According to HSE06, Sc$_{4}$AsSb$_{2}$Bi (P2/m, #10) (at 1 gigapascals) has a DOS within ~0.2 eV of E$_{F}$ of 0.103 states/eV per atom.
According to r²SCAN+D3(BJ), VSn2TaTe7Se (Pm) has an atomic volume of 29.1 Å³ per atom.
At the r²SCAN level, Fe3Pt (Pm-3n) (spins up-up-down) shows a calculated band gap of 0.00 eV.
Experiment gives TiNi3 (P63/mmc) a volume of 11.67 Å³/atom (diffraction). According to r²SCAN, TiNi$_{3}$ (P2$_{1}$/m, #11) has an atomic volume of 11.5 Å³ per atom.
According to EAM (force field), Pd$_{3}$Cu$_{3}$Au$_{2}$ (Cmmm, #65) (biaxially strained by -1% in the (001) plane) has an atomic volume of 14.2 Å³ per atom.
According to PBEsol, BaCaMn$_{8}$As$_{4}$ (P2/m, #10) (remark: doubtful: the cells may be in different spin or electronic states, so their differences needn't come from the stated change) has an atomic volume of 15.9 Å³ per atom.
At the r²SCAN level, Ba$_{2}$CuCd$_{4}$Al$_{3}$ (P$\bar{4}$m2, #115) shows an atomic volume of 25.4 Å³ per atom.
According to PBEsol, Mo$_{7}$Ni (P2/m, #10) has a mean bond length between the Mo site and its 8 nearest neighbours of 2.681 angstrom.
According to PET-OMat-S (machine-learned potential), RbRhSe$_{2}$ (R$\bar{3}$m, #166) has a minimum optical phonon frequency ω$_{min}$ at the Γ point (imaginary modes negative) of 66.35 cm⁻¹.
At the PBEsol level, YMn2O6 (P-31m) shows a DOS within ~0.2 eV of E$_{F}$ of 0.540 states/eV per atom, a spin polarization P close to the Fermi level of 100 % and a maximum local spin moment of 2.373 Bohr magnetons.
At the PET-OMat-S (machine-learned potential) level, InZrN2 (P4/mmm) shows a compression modulus of 180 GPa.
According to vdW-DF2, Hf$_{3}$Mn$_{2}$Ag (P4/mmm, #123) has an atomic volume of 18.3 Å³ per atom.
According to PBEsol, AuLi$_{8}$ (I4/mmm, #139) has a DOS within ~0.2 eV of E$_{F}$ of 0.404 states/eV per atom.
At the PBEsol level, hexagonal Ni6AlGaSi4 (No. 191) shows a minimum optical phonon frequency ω$_{min}$ at the Γ point (imaginary modes negative) of 93.42 cm⁻¹.
At the PBEsol level, RbZnCO$_{3}$F (P$\bar{6}$m2, #187) shows an average electron effective mass of 0.37 m_e.
According to HISS, Ru$_{2}$ZnGa (I4/mmm, #139) (at the lattice parameters of Fe$_{2}$ZnGa) has a DOS within ~0.4 eV of E$_{F}$ of 0.560 states/eV per atom.
According to PET-OMat-S (machine-learned potential), GdCo$_{2}$Ge$_{2}$ (I4/mmm, #139) has a ΔE$_{f}$ of -0.60 eV atom⁻¹.
According to PET-OMat-S (machine-learned potential), Hf3Zr3PtSb2 (P-62m) has a minimum optical phonon frequency ω$_{min}$ at the Γ point (imaginary modes negative) of 80.43 cm⁻¹.
At the r²SCAN level, CaGeSe$_{2}$ (Fd$\bar{3}$m, #227) shows a directionally averaged hole effective mass (harmonic mean) of 0.987 m_e and a median optical transition energy E$_{med}$ of 4.205 eV.
According to TPSS, GaAlSb$_{2}$ (P6$_{3}$mc, #186) has a DOS within ~0.2 eV of E$_{F}$ of 0.292 states/eV per atom.
According to r²SCAN, Be$_{4}$CdSe$_{5}$ (P3m1, #156) has a ΔE$_{f}$ of -0.82 eV atom⁻¹.
At the PET-OMAD-S (machine-learned potential) level, Sc4IrAg2Zn (R-3m) shows a compression modulus of 101 GPa.
At the HSE06 level, Ca$_{3}$Al$_{3}$Sn$_{2}$VO$_{14}$ (P321, #150) shows a calculated band gap of 3.23 eV.
According to PBE0, rhombohedral calcium fluosilicate (No. 148) has a calculated band gap of 10.54 eV.